First-principles data

| formula | symmetry | case | functional | theoretical band gap [eV] | measured |
|---|---|---|---|---|---|
| K2Li2PbO4 | C2/m | - | hybrid DFT (HSE06) | 3.10 | - |
| Ta2Au | P-1 | - | HSE12s | 0.00 | - |
| NbPd5Si | Cmmm | - | hybrid DFT (HSE06) | 0.00 | - |
| wurtzite GaP | P63mc | (11-20) surface, 7.7 Å film | HSE06@PBE | 2.46 | GaP (wurtzite, P63mc): band gap = 2.13 eV (nanostructure, 4 K) |
| YScCS (11-20) surface | R3m | slab thickness = 8.9 Å | hybrid DFT (HSE06) | 0.61 | - |
| ordered WS1.5Se0.5 | Cm | two-dimensional (2D) nanosheet, 1L | HSE06@PBE | 2.31 | - |
| Ti3Ru4Al | I4/mmm | - | hybrid DFT (HSE06) | 0.00 | - |
| Ni2CuIn (100) surface | I-4m2 | slab thickness = 9.3 Å | BLYP | 0.00 | - |
| MgYPt2 (110) surface | P4/mmm | slab thickness = 4.9 Å | DFT-PBEsol | 0.00 | - |
| Ti2Pt2GaSb (110) surface | I-42d | slab thickness = 6.4 Å | hybrid DFT (HSE06) | 0.00 | - |
| BaPt4Si4 (100) surface | I4/m | slab thickness = 12.7 Å | hybrid DFT (HSE06) | 0.00 | - |
| Fe4Co4Pt | Imm2 | - | hybrid DFT (HSE06) | 0.00 | - |
| NbRh2Zn (100) surface | I4/mmm | slab thickness = 4.0 Å | hybrid DFT (HSE06) | 0.00 | - |
| Ni5Si (001) surface | Pmmn | slab thickness = 9.8 Å | HSE03 | 0.00 | - |
| Nb3Ag2 | Fmmm | - | DFT (LDA) | 0.00 | - |
| RuZn3 | I4/mmm | - | DFT (r2SCAN) | 0.00 | - |
| K2Au4AsPSe8 | P222 | - | PBEsol+D3 | 0.63 | - |
| ordered Sn0.8Ge0.2Te (100) surface | I4 | slab thickness = 9.8 Å | DFT (r2SCAN) | 0.95 | - |
| BaAg2SiS2Te2 | C2 | - | hybrid DFT (HSE06) | 1.72 | - |
| Ba2SnBi2 | Immm | (001) surface, 15.3 Å film | HISS | 0.00 | - |
| CoNi3Cu2 (11-20) surface | P3m1 | slab thickness = 3.7 Å | HISS | 0.00 | - |
| FeCo7 | P-6m2 | - | HISS | 0.00 | - |
| Ir4RhAl5 | P4/mmm | (110) surface, 6.3 Å film | DFT-PBEsol | 0.00 | - |
| Sc2O3 | R-3c | - | AM05 | 4.17 | Sc2O3 (cubic, Ia-3): band gap = 6.0 eV |
| InP | P42/mnm | (001) surface, 6.2 Å film | hybrid DFT (HSE06) | 1.13 | bulk InP (zinc-blende, F-43m): band gap = 1.29 eV |
| Nb2Sn3S6Se4 | Cm | - | HSE06+D3(BJ) | 0.41 | - |
| IrCu | - | (100) film, about 11 Å thick ({111} on the underlying cubic axes), with Pt for the outermost Cu | HISS | 0.00 | - |
| Cu4Hg2SiGeS4Se4 | P1 | - | B3PW91 | 1.26 | - |
| Ca3HfZr2N6 | C2/m | (100) surface, 7.0 Å film | DFT (r2SCAN) | 1.14 | - |
| Cu2AlBSe4 (100) surface | I-4 | slab thickness = 10.8 Å | HISS+SOC | 1.38 | - |
| MgF2 (010) surface | Pbcn | slab thickness = 8.3 Å | WC | 6.62 | bulk MgF2 (P42/mnm): band gap = 12.2 eV |
| Au8Sb (100) surface | I4/mmm | slab thickness = 8.9 Å | hybrid DFT (HSE06) | 0.00 | - |